Calculated properties

crystal, space group, case, functional, remark, result, observed
γ′-TaCo3, -, -, DFT (LDA), -, density of states within about 0.2 eV of the Fermi level 0.968 states/eV per atom; mean Fermi velocity 2.607 10⁵ m/s, -
Mo, Im-3m, -1.5% biaxial strain in the (111) plane, PET-MAD-S 1.6 (machine-learned potential), -, "energy relative to the unstrained cell 7.336 meV/atom; mean in-plane stress, positive in tension -4.904 GPa", -
Na2CdBr4, Cmmm, -, rSCAN, -, mean electron effective mass 0.39 m_e, -
SnH2F2, C2/c, external pressure of 4 GPa, HSE06+D3, -, calculated band gap 6.08 eV, -
MoF6, R-3, on the lattice of ReF6, HSE06+D3(BJ), -, calculated band gap 6.18 eV, -
Ti2TaNbNi2Al10, I4/mmm, -, DFT-PBEsol, -, transverse speed of sound in a polycrystal 3.796 km/s; elastic Debye temperature 509.1 K, -
InCuSnS3, Ama2, -, TASK, -, calculated band gap 1.27 eV, -
HgTiPt6, P4/mmm, -, LAK, -, density of states within about 0.2 eV of the Fermi level 0.713 states/eV per atom, -
HfGeO4, Pmmn, -, DFT (r2SCAN), -, formation energy -2.62 eV/atom, -
MnNi7, P4/mmm, -, DFT (r2SCAN), -, net magnetic moment 0.51 μB/atom, -
Zr2Co3NiSi4, P-4m2, -, DFT (r2SCAN), -, net magnetic moment 0.14 μB/atom, -
K4HgP2, R-3m, +0.5% biaxial strain in the (11-20) plane, DFT (r2SCAN), -, lattice constant c 27.27 Å; density 2.759 g/cm³; mean distance to the nearest neighbour 2.919 Å; shortest distance from P to its first shell of neighbours 2.398 Å; longest distance from P to its first shell of neighbours 2.398 Å; strain normal to the (11-20) plane -0.300 %, "unstrained K4HgP2 (R-3m): a = 5.671, c = 26.977 Å (diffraction)"
PbCuSeF, P4/nmm, -, hybrid DFT (HSE06), doubtful, mean electron effective mass 0.53 m_e, -
Cu2Ag, P63/mmc, -, PET-OMAD-S (machine-learned potential), -, elastic constant C11 150.1 GPa; elastic constant C12 199.5 GPa; elastic constant C13 57.73 GPa; elastic constant C33 287.4 GPa; elastic constant C44 5.46 GPa, -
triclinic rubrene (C42H28), P-1, -, r2SCAN+rVV10, -, volume 9.3 Å³/atom, "volume 9.95 Å³/atom (123 K, diffraction)"
Sn4CSi3, Amm2, -1% (001) biaxial strain, DFT (LDA), -, density of states within about 0.2 eV of the Fermi level 0.092 states/eV per atom, -
HgMg3Se2Te2, R3m, -, MACE-MPA-0 (machine-learned potential), -, formation energy -0.84 eV/atom, -
MoMn3Pd12, P4/mmm, -, DFT-PBEsol, -, lattice constant a 3.864 Å; lattice constant c 15.46 Å; density 11.06 g/cm³; mean distance to the nearest neighbour 2.708 Å; shortest distance from Mo to its first shell of neighbours 2.710 Å; longest distance from Mo to its first shell of neighbours 2.732 Å, -
high-temperature hexagonal BaAl2O4, -, -2.4% (0001) biaxial strain, MACE-MPA-0 (machine-learned potential), -, volume 14.9 Å³/atom, unstrained BaAl2O4 (P6322): volume 14.88 Å³/atom (diffraction)
Y3CoZn2, P4/mmm, -, MACE-MPA-0 (machine-learned potential), -, formation energy -0.30 eV/atom, -
La3Ni2S6, I4/mmm, -, r2SCAN+rVV10+SOC, -, volume 21.7 Å³/atom, -
C8H8OSe2, P-1, -, DFT (LDA), doubtful, mean electron effective mass 4.80 m_e, -
CdHgOTe, P-4, +1.5% biaxial strain in the (001) plane, DFT (r2SCAN), -, lattice constant a 5.929 Å; lattice constant c 11.25 Å; density 7.671 g/cm³; mean distance to the nearest neighbour 2.394 Å; shortest distance from Cd to its first shell of neighbours 2.205 Å; longest distance from Cd to its first shell of neighbours 2.233 Å, -
C10H12N2O8S2, P-1, -, HSE06+D3, -, lattice constant a 6.716 Å; lattice constant b 7.093 Å; lattice constant c 7.963 Å; density 1.666 g/cm³; mean distance to the nearest neighbour 1.179 Å, -
KMnF2Cl2, P4/mmm, -, hybrid DFT (HSE06), -, calculated band gap 0.00 eV, -
BaZnGeS4, P21/m, -, DFT (LDA), -, calculated smallest direct gap 1.676 eV, -
TiGeO4, Cmmm, -, SCAN, -, calculated smallest direct gap 1.637 eV, -
Sc2SeO5, Aem2, -, r2SCAN+rVV10, -, volume 12.2 Å³/atom, -
Ga2AsBi, I-42d, -, SCAN, -, volume 26.9 Å³/atom, -
LuNiIn2, Cmcm, -, DFT-PBEsol, -, formation energy -0.45 eV/atom, -
Nb2V2Pt, Cm, -, revTPSS, -, calculated band gap 0.00 eV, -
Y2FeAu, P4/mmm, "+1.5% biaxial strain in (001), no Poisson relaxation", LDA+SOC, doubtful, net magnetic moment 0.21 μB/atom, -